Crystal  Symmetry  System  Method  Remark  Result  experiment
orthorhombic ordered LaTa$_{0.5}$Nb$_{1.5}$Ru$_{2}$  C222  -  DFT-PBEsol  -  θ$_{D}$ from elastic constants 245.2 K  -
hexagonal MgTiAu$_{2}$  P6$_{3}$/mmc  -  DFT-PBEsol  without LO-TO splitting  highest phonon wavenumber at q = 0 (without LO–TO splitting) 323 1/cm  -
SrCa4CdSe6  C2/m  -3.6% biaxial strain in the (010) plane, other dimensions held  DFT-PBEsol  -  static relative permittivity 14  -
monoclinic ordered Zr$_{0.5}$Ti$_{0.5}$Te$_{2}$  P2/m  -  rVV10  -  minimum optical phonon frequency ω$_{min}$ at the Γ point (imaginary modes negative) 64.90 1/cm  -
CuAt  F-43m  -  DFT (LDA)  -  formation energy per atom 0.0 eV/atom  -
orthorhombic ScInZnSe$_{3}$  Cmcm  -  r2SCAN+rVV10  -  V/N 24 Å³/atom  -
trigonal CsLiTeCl$_{6}$  P312  -  DFT (LDA)  -  V/N 30 Å³/atom  -
tetragonal NbPd$_{6}$Zn  P4/mmm  -  DFT-PBEsol  without LO-TO splitting  highest phonon wavenumber at q = 0 (without LO–TO splitting) 224 1/cm  -
chalcopyrite copper indium disulfide  I$\bar{4}$2d  biaxially strained by -2% in the (100) plane  r2SCAN+D4  -  computed band gap E$_{g}$ 0.4 eV  unstrained CuInS2 (I-42d): band gap = 1.53 eV (bulk)
TaTi5C3  P31m  -  SG4  -  V/N 13 Å³/atom  -
BaAg2S2  I41/amd  -  DFT-HSE06  -  ρ 5.105 g/cm³; mean nearest-neighbor separation 2.529 Å; unit-cell parameter a 6.456 Å; unit-cell edge length c 13.03 Å; average of the 6 shortest interatomic distances from the Ba site 3.200 Å  -
Sr2AgAuAsPO8  Amm2  -  DFT-HSE06  -  V/N 15 Å³/atom  -
orthorhombic CaScZn$_{4}$  Pmmm  -  DFT (LDA)  -  N(E) within ~0.2 eV of E$_{F}$ 0.569 states/eV per atom  -
CdZnGe2P4  I-4  -  DFT-r2SCAN  -  unit-cell parameter a 5.594 Å; unit-cell edge length c 10.82 Å; ρ 4.384 g/cm³; mean nearest-neighbor separation 2.364 Å  -
BaSeSO6  R3  +0.8% biaxial strain in the (0001) plane  rVV10  -  energy relative to the unstrained structure 0.614 meV per atom; ⟨σ$_{∥}$⟩ (tension positive) 0.023 GPa  -
rhombohedral Mg$_{2}$Ni$_{3}$In  R$\bar{3}$m  -  DFT-PBEsol  -  N(E) within ~0.2 eV of E$_{F}$ 0.650 states/eV per atom; shear modulus (VRH average) 51.69 GPa; aggregate Young's modulus Y (VRH) 134.5 GPa; second-order elastic constant C$_{11}$ 178.5 GPa; second-order elastic constant C$_{12}$ 70.61 GPa; second-order elastic constant C$_{13}$ 79.53 GPa  -
monoclinic LiCuSi$_{4}$P$_{6}$  Cm  -  TM  -  V/N 18 Å³/atom  -
rhombohedral ordered In$_{0.2}$Ga$_{0.8}$P$_{0.8}$Sb$_{0.2}$  R3m  under +6.75% shear between [11$\bar{2}$0] and [1$\bar{1}$00]  SG4  -  energy relative to the unstrained structure 12.92 meV per atom; shearing stress 2.670 GPa  -
InAl3N4  Pmm2  -  DFT-PBEsol  -  minimum optical phonon frequency ω$_{min}$ at the Γ point (imaginary modes negative) 138.3 1/cm; ⟨ε$_{∞}$⟩ 5.369; isotropically averaged refractive index n(λ → ∞) 2.317  -
orthorhombic Ca$_{2}$CdAsSb  Cmc2$_{1}$  -  DFT-HSE06  -  computed E$_{g}$^dir 1.347 eV  -
CaF2  Fm-3m  +3% biaxial strain in the (110) plane, other dimensions held  N12  -  computed E$_{g}$^dir 7.788 eV  unstrained CaF2 (Fm-3m): smallest direct gap = 12.1 eV (far-UV reflectance)
rhombohedral Ba$_{2}$AuCu  R3m  -  DFT (LDA)  doubtful: it includes the strain energy of another functional's geometry  formation energy per atom -0.3 eV/atom  -
tetragonal Ca$_{2}$WSeO$_{8}$  I$\bar{4}$  -  revTPSS  doubtful: it includes the strain energy of another functional's geometry  formation energy per atom -2.1 eV/atom  -
BeCdGeS3O  P1  -2% biaxial strain in the (010) plane  DFT (LDA)  -  computed E$_{g}$^dir 1.761 eV  -
orthorhombic ZrNbCN  Pmma  -  PET-OMat-S (machine-learned potential)  -  formation energy per atom -1.1 eV/atom  -
orthorhombic CaGa$_{2}$Se$_{2}$Te$_{2}$  Cccm  -  DFT-r2SCAN  -  V/N 29 Å³/atom  -
orthorhombic BaSn$_{3}$Te$_{4}$  Cmmm  -  DFT-HSE06  -  computed E$_{g}$^dir 0.726 eV  -
monoclinic SrZn$_{2}$F$_{6}$  C2/m  biaxially strained by +2.4% in the (001) plane  DFT-PBEsol  -  V/N 15 Å³/atom  -
monoclinic ordered Ba$_{0.25}$Sr$_{0.5}$Ca$_{0.25}$Se  P2/m  -  DFT-r2SCAN  doubtful  CBM effective mass 0.41 m₀  -
ScTiAuGa  P4mm  -  MACE-MPA-0 (machine-learned potential)  -  second-order elastic constant C$_{44}$ 63.24 GPa; polycrystalline Poisson's ratio ν (Hill average) 0.313; longitudinal wave velocity of the polycrystalline aggregate 4.335 km s⁻¹; v$_{t}$ (polycrystal) 2.263 km s⁻¹; θ$_{D}$ from elastic constants 289.1 K  -
orthorhombic CsRb$_{2}$MgCl$_{5}$  Immm  -  PBE0  -  computed band gap E$_{g}$ 6.7 eV  -
trigonal Ba$_{2}$MgS$_{3}$  P$\bar{3}$m1  -  DFT (LDA)  -  CBM effective mass 0.44 m₀  -